Calculated properties

MgCuAl (space group Imma) by r2SCAN -> V/N 15.6 Å^3/atom
SrPtGe2 (space group R-3m) by MACE-MPA-0 (machine-learned potential) (remark: without LO-TO splitting) -> highest phonon wavenumber at q = 0 (without LO–TO splitting) 165 cm^-1
Ti2Pd2GeSi (space group R3m), +1.2% biaxial strain in the (0001) plane by HSEsol -> theoretical smallest direct gap 1.605 eV
Cd2HgZnSe4 (space group Cm) by PET-OMat-S (machine-learned potential) -> lowest ω_opt(Γ) (< 0 if imaginary) 26.43 cm^-1
Cs3CuF6 (space group P-1), at 2 GPa by HSE06 -> lowest ω_opt(Γ) (< 0 if imaginary) 31.85 cm^-1
CuPt-ordered Ga2AsSb (space group R3m), -1.5% biaxial strain in the (0001) plane by r2SCAN -> electronic DOS in a window of about ±0.2 eV centered on the Fermi energy 0.011 states/eV per atom, E_strain 5.198 meV per atom, direction-averaged in-plane stress σ_ip (positive for tension) -2.214 GPa
RbPtO6Cl (space group P312), -1% uniaxial strain along [0001] by PBEsol -> static ε_r 9.1
Pd3Au (space group I4/mmm), -2.25% biaxial strain in the (100) plane, other dimensions held by LDA (VWN) -> electronic DOS in a window of about ±0.2 eV centered on the Fermi energy 1.552 states/eV per atom, ⟨v_F⟩ 2.507 10⁵ m/s
CsCl-type NiMn, +3% uniaxial strain along [001] by rMS-RPBEl -> V/N 12.4 Å^3/atom [lab value: unstrained NiMn (Pm-3m): volume 13.23 Å³/atom (diffraction)]
In2Ga2As3Sb (space group R3m) by vdW-DF-C09 -> V/N 27.5 Å^3/atom
Mg3Zn2O5 (space group R-3m), +0.8% biaxial strain in the (0001) plane by PBEsol -> lowest ω_opt(Γ) (< 0 if imaginary) 91.04 cm^-1, average κ_L at room temperature 8.576 W m-1 K-1, basal-plane (⊥ c) lattice thermal conductivity at room temperature 9.987 W m-1 K-1, lattice thermal conductivity κ_L along c at room temperature 5.752 W m-1 K-1, κ_l,avg (300 K, no isotope scattering) 8.769 W m-1 K-1
TaSi2C3 (space group P3m1), +1% uniaxial strain along [0001] by HSEsol (remark: without LO-TO splitting) -> highest phonon wavenumber at q = 0 (without LO–TO splitting) 811 cm^-1